First-principles data

Task: estimate the DFT-PBE result for Sn2NTe (space group Pmm2).
Answer: lowest optical phonon at the zone centre (negative if imaginary) -130.3 cm⁻¹

Task: estimate the SevenNet-0 (machine-learned potential) result for a sheet of InTe.
Answer: lowest optical phonon at the zone centre (negative if imaginary) 21.27 cm⁻¹

Task: estimate the DFT (LDA) result for CuO2Sn (space group P4mm).
Answer: lowest optical phonon at the zone centre (negative if imaginary) 152.5 cm⁻¹

Q: What does DFT-PBE give for Ca2O6PbZr (space group P4/mmm)?
A: The lowest optical phonon at the zone centre (negative if imaginary) is -227.3 cm⁻¹.

Task: estimate the DFT-PBE result for CdHgS3Zn (space group P3m1) ((0001) in-plane biaxial strain of -2%).
Answer: lowest optical phonon at the zone centre (negative if imaginary) 27.72 cm⁻¹

Task: estimate the PET-OMAD-S (machine-learned potential) result for KLaO6Ti2 (space group Amm2) ((001) in-plane biaxial strain of -0.5%).
Answer: lowest optical phonon at the zone centre (negative if imaginary) 46.87 cm⁻¹

Q: What does PET-OMat-S (machine-learned potential) give for HfN3TaZr (space group P21/m)?
A: The lowest optical phonon at the zone centre (negative if imaginary) is 89.76 cm⁻¹.

Q: What does DFT (LDA) give for GeLi2S4Sr (space group I-42m) ((001) in-plane biaxial strain of +0.8%)?
A: The lowest optical phonon at the zone centre (negative if imaginary) is 104.8 cm⁻¹, the mean electronic relative permittivity is 5.315 and the long-wavelength refractive index (mean over directions) is 2.305.

Task: estimate the DFT-r2SCAN result for ordered Si0.5Ge0.25Sn0.25 (space group P3m1) (at 1 GPa).
Answer: lowest optical phonon at the zone centre (negative if imaginary) 56.23 cm⁻¹

Task: estimate the DFT-PBE result for ordered Sn0.375Si0.625 (space group P3m1).
Answer: lowest optical phonon at the zone centre (negative if imaginary) 34.69 cm⁻¹

Q: What does DFT-PBEsol give for Al2GaN4Y (space group Pm) (at the lattice parameters of InGaAl2N4)?
A: The lowest optical phonon at the zone centre (negative if imaginary) is 115.0 cm⁻¹, the mean electronic relative permittivity is 5.800 and the long-wavelength refractive index (mean over directions) is 2.408.

Q: What does DFT-PBEsol give for Al3O6Sc (space group R3) (uniaxial strain ε = +2.4% along [0001])?
A: The lowest optical phonon at the zone centre (negative if imaginary) is 235.2 cm⁻¹.

Q: What does DFT-PBEsol give for AgMg (space group Cmcm)?
A: The lowest optical phonon at the zone centre (negative if imaginary) is 32.48 cm⁻¹.

Task: estimate the DFT-PBEsol result for rock-salt titanium carbide (uniaxial strain ε = +2% along [001]).
Answer: lowest optical phonon at the zone centre (negative if imaginary) 491.2 cm⁻¹

Task: estimate the PET-OMat-S (machine-learned potential) result for a sheet of Ga2TeSe.
Answer: lowest optical phonon at the zone centre (negative if imaginary) 47.63 cm⁻¹

Task: estimate the AM05 result for ordered BeTe0.5S0.5 (space group P-4m2) (remark: doubtful).
Answer: lowest optical phonon at the zone centre (negative if imaginary) 152.5 cm⁻¹

Q: What does PET-OMat-S (machine-learned potential) give for GeRu (space group Pm-3m) (uniaxial strain ε = +1.2% along [001])?
A: The lowest optical phonon at the zone centre (negative if imaginary) is 152.7 cm⁻¹.

Task: estimate the PET-OMAD-S (machine-learned potential) result for Hf2MoSi4Ti (space group Pmmm).
Answer: lowest optical phonon at the zone centre (negative if imaginary) -75.62 cm⁻¹

Q: What does DFT-PBEsol give for β-silicon nitride?
A: The lowest optical phonon at the zone centre (negative if imaginary) is 174.0 cm⁻¹ and the mean electronic relative permittivity is 4.311.
Experimentally, Si3N4 (P63/m) has an electronic permittivity of 4.

Q: What does DFT-PBE give for Cd3Al (space group P4/mmm) (on the lattice of Ga3Al) (remark: doubtful)?
A: The lowest optical phonon at the zone centre (negative if imaginary) is 61.89 cm⁻¹.

Task: estimate the PET-OMat-S (machine-learned potential) result for Co2Ni3Cu2 (space group Cm).
Answer: lowest optical phonon at the zone centre (negative if imaginary) 124.3 cm⁻¹

Q: What does DFT-PBEsol give for Heusler Cu2InLa?
A: The lowest optical phonon at the zone centre (negative if imaginary) is 85.05 cm⁻¹.

Task: estimate the PET-OMat-S (machine-learned potential) result for HfO4W (space group Pmn21) (remark: doubtful: it relaxed to a cell whose proportions differ from the given one's by over 8%).
Answer: lowest optical phonon at the zone centre (negative if imaginary) -211.1 cm⁻¹

Q: What does DFT-PBE give for dolomite-type SrB2SnO6 (space group R-3) (+1% biaxial strain in the (0001) plane)?
A: The lowest optical phonon at the zone centre (negative if imaginary) is 114.8 cm⁻¹, the mean electronic relative permittivity is 3.224, the long-wavelength refractive index (mean over directions) is 1.796 and the birefringence (extraordinary less ordinary index) is -0.164.